| Formula | Symmetry | Case | Method | Theoretical bandgap [eV] | expt. |
|---|---|---|---|---|---|
| SnLa2SrO6 | No. 146 | - | LDA | 3.49 | - |
| chalcopyrite ZnSnP2 | I-42d | - | PBEsol0 | 2.23 | band gap 1.66 eV (chalcopyrite, at Γ) |
| ZrB (zirconium monoboride) | No. 63 | - | PBEsol | 0.00 | ZrB (cubic, Fm-3m): band gap 0 eV (a metal, no gap) |
| Al2NiRu2 | No. 107 | - | HISS | 0.00 | - |
| VNbIn2O8 | No. 3 | - | r2SCAN0 | 4.53 | - |
| ordered Sc0.25Al0.75N | No. 6 | (100)-plane biaxial strain: +1% | DD-RSH-CAM | 5.31 | - |
| Al2Se3 (aluminum selenide) | No. 8 | - | HSE06+D3(BJ) | 2.06 | Al2Se3 (α): band gap 3.1 eV |
| ordered Ba0.5Sr0.5Pd2Sn2 | No. 2 | - | BEEF-vdW | 0.00 | - |
| ordered Ge0.5Si2.5N4 | No. 216 | under an applied pressure of 4 GPa | v2-sregTM | 3.77 | - |
| AlNbO4 | F-43m | - | HSE06 | 6.58 | - |
| GaBiO4 | Cmmm | +2.25% shear strain between [100] and [001] | HISS | 2.41 | - |
| clinocervantite (antimony tetroxide) | - | - | HSE06 | 3.45 | SbO2 (phase not stated): optical gap 2.95 eV (UV spectroscopy) |
| ordered LaRuSi0.75Ge0.25 | No. 107 | under an applied pressure of 1 GPa | r2SCAN+SOC | 0.00 | - |
| GaV | No. 63 | in the unit cell of TaGa | HSE06 | 0.00 | unstrained GaV (phase not stated): band gap 0 eV (a metal, no gap) |
| InAgMg2Se4 | No. 121 | - | r2SCAN0 | 3.11 | - |
| BiAsSe3 | No. 160 | under an applied pressure of 1 GPa | BLYP+D3(BJ) | 0.21 | - |
| GaPbTlCl6 | No. 143 | - | r2SCANh | 4.36 | - |
| ScHf4Ti | Amm2 | - | TM | 0.00 | - |
| AuPt3 | Pmmm | - | HSE12s | 0.00 | - |
| Ga4As3Bi | No. 215 | - | r2SCANh | 0.31 | - |
| chalcopyrite magnesium silicon nitride | - | (001)-plane biaxial strain: +2% | LDA | 3.47 | unstrained MgSiN2 (wurtzite-type superstructure, orthorhombic, Pna21): band gap 5.6 eV (powder, X-ray absorption and emission spectroscopy) |
| ordered Ba0.5Ca0.5SnO3 | No. 44 | - | LDA | 1.70 | - |
| KInS3 | Cmc21 | - | PBE0-1/3 | 2.19 | - |
| ordered Nb0.4Ta0.6 | No. 12 | in the unit cell of Nb2Mo3 | HSE06 | 0.00 | - |